First-principles data

IrAs3 [Im-3] | PET-OMat-S (machine-learned potential) | B$_0$ 117 GPa [experiment: bulk modulus 150 GPa (skutterudite)]
Fe$_4$CoNi [Pm], [100]–[010] shear strain: +6.75% | vdW-DF-C09 | electronic density of states near the Fermi level (within about 0.2 eV) 0.952 states/eV per atom | spin polarization near the Fermi level -35.54 % | largest local spin magnetic moment μ$_{spin}$ 2.509 μB
PdAuAg$_6$ [P4/mmm], under biaxial strain of -2.4% in the (001) plane | PBEsol | atomic volume 16.2 Å³/atom
Li4AgBr5 [I4/mmm] | PET-MAD-S 1.6 (machine-learned potential) | atomic volume 21.6 Å³/atom
TiSiO$_4$ [P-3m1] | PBE | CBM effective mass 1.27 m_0
VPtS$_4$ [P2/m] | r2SCAN | total magnetic moment per atom 0.19 Bohr magnetons per atom
GeSSe, nanosheet, keeping the SnSSe lattice | PBE (remark: doubtful) | EA 5.86 eV
ordered Ba$_{0.5}$Ca$_{0.5}$F$_2$ [P4/mmm] | PBE (remark: doubtful) | direction-averaged hole mass m$_h$ (harmonic mean) 2.688 m_0
CaSO4 [F-43m], +1% uniaxial strain along [001] | PBEsol (remark: doubtful: differences from other cells or methods may come from unequal k-meshes, smearings or other settings; without LO-TO splitting) | highest-frequency Γ mode without LO–TO splitting 1082 cm-1 [experiment: unstrained CaSO4 (Cmcm): highest zone-centre phonon 1160 cm⁻¹ (Raman)]
Cs$_2$TaNbO$_6$ [P4/mmm] | PBEsol | G$_H$ 123.5 GPa | VRH Young's modulus 303.7 GPa | elastic modulus C$_{11}$ 369.7 GPa | elastic modulus C$_{12}$ 96.05 GPa | elastic modulus C$_{13}$ 95.92 GPa
BiSbSe3, sheet, -2% uniaxial strain along a shortest lattice vector | PBE | ionization potential 5.62 eV
Nb$_3$WNi$_4$Si$_4$ [Pm] | PBEsol | enthalpy of formation -0.71 eV atom⁻¹